Lattice constant a: calculated and measured

stannite Cu2ZnSnS4. Measurements give 5.427 Å (kesterite, powder, X-ray diffraction). Calculations give 5.404 Å with r2SCAN, 5.432 Å with HSE06 and 5.464 Å with PBE.

LuPtSn (P-62m). Experiment gives 7.382 Å (Fe2P type). Calculations give 7.406 Å with r2SCAN and 7.467 Å with PBE.

thiospinel CuIr2S4 (Fd-3m). Experiment gives 9.868 Å (cubic spinel (Phase I), 300 K, synchrotron powder X-ray diffraction) and 9.847 Å (cuproiridsite). Calculations give 9.931 Å with PBE.

LiGd3GeS7 (P63). Measurements give 9.9 Å (hexagonal). Calculations give 9.938 Å with PBE+U.

Li2AgBi (F-43m). Experiment gives 6.736 Å (diffraction). Calculations give 6.792 Å with r2SCAN.

ZrTe2 (P-3m1). Experiment gives 3.95 Å (CdI2 type), 3.952 Å (hexagonal) and 3.94 Å (CdI2 type). Calculations give 3.875 Å with PBE+D3(BJ) and 3.872 Å with PBEsol.

ceria (CeO2). Measurements give 5.411 Å (fluorite, powder, after six TPR/OSC redox cycles, XRD). Calculations give 5.396 Å with PBE0, 5.464 Å with PBE and 5.394 Å with HSE06.

GdScGe (I4/mmm). Measurements give 4.256 Å (powder X-ray diffraction) and 4.259 Å (295 K, powder diffraction). Calculations give 4.193 Å with PBEsol.

CeIr5 (P6/mmm). Measurements give 5.282 Å (diffraction). Calculations give 5.261 Å with r2SCAN.

Na2H6PtO6 (P-3). In the lab it is 5.798 Å and 5.831 Å (diffraction). Calculations give 5.758 Å with r2SCAN+D3(BJ) and 5.779 Å with HSE06+D3.

YZnPO (R-3m). Measurements give 3.883 Å. Calculations give 3.883 Å with HSE06, 3.848 Å with PBEsol and 3.875 Å with r2SCAN.

Mo6PbS8 (R-3). In the lab it is 9.2 Å (rhombohedral, hexagonal axes) and 9.198 Å (diffraction). Calculations give 9.087 Å with PBEsol and 9.295 Å with PBE.